Formula & Symmetry & Functional & Result & observed \\
\hline
sulvanite Cu₃NbSe₄ & No. 215 & vdW-DF2 & a-axis length 5.893 Å & a = 5.638 Å (X-ray diffraction) \\
LiGaS2 & Pna21 & vdW-DF2 & a-axis length 6.705 Å; cell length b 7.965 Å; c-axis length 6.408 Å & a = 6.513, b = 7.863, c = 6.218 Å (diffraction, on the paper's own axes) \\
cubic Ru₃Sn₇ & No. 229 & PBEsol & a-axis length 9.341 Å & a = 9.351 Å (Ir3Sn7 type (D8f)) \\
monoclinic KAsSe₂ & No. 9 & SCAN & a-axis length 7.802 Å; cell length b 10.670 Å; c-axis length 12.704 Å; β 108.08 ° & - \\
tetragonal CsPb₂Br₅ & - & vdW-DF3-opt2 & a-axis length 8.463 Å; c-axis length 14.816 Å & a = 8.493, c = 15.179 Å (layered tetragonal, single crystal, 300 K, single-crystal XRD) \\
C14 ScOs₂ & - & PBE+D3 & a-axis length 5.175 Å; c-axis length 8.471 Å & a = 5.179, c = 8.484 Å (C14) \\
GdFeO3 & Pnma & RPBE & a-axis length 5.721 Å; cell length b 7.792 Å; c-axis length 5.406 Å & a = 5.346, b = 5.6, c = 7.662 Å (orthorhombic perovskite, 293 K, Pbnm setting, powder XRD, on the paper's own axes) \\
cubic RbCaF₃ & - & HSEsol & a-axis length 4.421 Å & a = 4.45 Å (cubic perovskite) \\
A15 Cr₃Ir & - & r2SCAN+D4 & a-axis length 4.697 Å & a = 4.681 Å (298 K, powder X-ray diffractometry) \\
zincospiroffite (Zn₂Te₃O₈) & - & PBE0 & a-axis length 12.840 Å; cell length b 5.208 Å; c-axis length 11.939 Å; β 99.90 ° & a = 12.681, b = 5.2, c = 11.786 Å (single crystal, single-crystal X-ray diffraction, on the paper's own axes) \\
monoclinic KPb₂Cl₅ & No. 14 & rVV10 & a-axis length 8.859 Å; cell length b 7.935 Å; c-axis length 12.573 Å; β 89.97 ° & - \\
hexagonal Nd₃Ni₁₃B₂ & No. 191 & BLYP & a-axis length 5.126 Å; c-axis length 11.103 Å & a = 5.005, c = 10.904 Å (hexagonal, X-ray diffraction) \\